DFT results

According to r²SCAN, C3N6Tl2 (01-12) in R-3c, #167 has an E_surf of 0.32 J/m^2. According to RPBE, the (10-10) surface of RhPtSb2 in P-6m2 (slab: large) has an energy of hydrogen adsorption with the revised Perdew–Burke–Ernzerhof (RPBE) functional of -0.21 eV, an energy of sulfur adsorption with the revised Perdew–Burke–Ernzerhof (RPBE) functional of -0.14 eV and a difference in energy of adsorption (H minus S) at the GGA-RPBE level of -0.07 eV. According to r²SCAN+rVV10, La5S4Se4 (130) in I-4, #82 has an ionisation energy of 5.03 eV. Experimentally, CrO2 (P42/mnm) has a density of 4.9 g/cm³. According to GGA-PBEsol, rutile chromium dioxide has a theoretical density of 5.01 g cm⁻³, an E_compound − E_competing phases of -29 meV/atom and an electronic density of states at the Fermi level N(EF) of 0.25 per eV per atom. At the HSE level, double perovskite La2LiO6Sb shows a theoretical smallest direct gap of 6.29 eV. According to r²SCAN, AlIr2Sc (110) in Fm-3m, #225 has a workfunction of 4.39 eV. At the r²SCAN, against HSE06's band edges level, substitutional Li on the Mg site in BrMg2N in Pna2_1, #33 shows an acceptor ionization energy of 1.71 eV and a distance of the deepest charge transition level from the closer band edge of 1.46 eV. In the lab, Cu2MnGeSe4 (Pmn21) shows a band gap of 1.48 eV. According to HSE, Cu2MnGeSe4 in Pmn21 has a theoretical band gap of 1.40 eV. At the HSE level, Ir2MgS4 in Fd-3m, #227 shows a theoretical band gap of 2.27 eV. According to r²SCAN+rVV10, the (100) surface of Sr3GaN3 in P21/c has an E_surf of 0.89 J/m^2. At the r²SCAN level, BaHf2N3 in P-3m1, #164 shows a theoretical density of 10.44 g cm⁻³, an E_compound − E_competing phases of 41 meV/atom, an E_coh per atom of 6.50 eV per atom and an electronic density of states at the Fermi level N(EF) of 0.19 per eV per atom. According to r²SCAN+rVV10, LiInS2 in Pna21 has a formation enthalpy of -1.12 eV per atom. According to RPA, on RPBE's structures, HfPd6Sn (001) in P4/mmm, #123 has a RPA adsorption energy of H of -0.39 eV, an adsorption energy of CO in the random phase approximation of -0.75 eV and an adsorption energy difference (H minus CO) in the random phase approximation of 0.36 eV. At the r²SCAN level, Be3Cd4O12Si3Te in P-43n, #218 shows a modulus of elasticity in shear of 44 GPa and a Young's modulus (Y) of 117 GPa. At the r²SCAN level, cubic pyrochlore calcium pyrotantalate shows a compression modulus of 164 GPa. At the r²SCAN level, the (101) surface of YPd in Pnma shows a workfunction of 2.72 eV. At the r²SCAN level, B2BaNi2 in Cmcm, #63 shows a net spin moment of 0.00 μ_B/atom. According to r²SCAN, FeNbSn (100) in Pnma, #62 has a workfunction of 3.67 eV. At the r²SCAN level, B4C3Ti2W2 in R-3m, #166 shows a net spin moment of 0.00 μ_B/atom. According to r²SCAN, AuGdO3 (100) in Pbcm, #57 has an E_surf of 0.91 J/m^2. At the HSE level, LuO4U in I4_1/amd, #141 shows a formation enthalpy of -3.67 eV per atom. At the r²SCAN+rVV10 level, HgInNa2 in F-43m, #216 shows a compression modulus of 30 GPa. At the r²SCAN level, Ga3Hf4 (411) in I-43d, #220 shows an E_surf of 1.92 J/m^2. According to r²SCAN, Be3Cu13Ge2 (11-20) in P-6m2, #187 has a workfunction of 4.62 eV.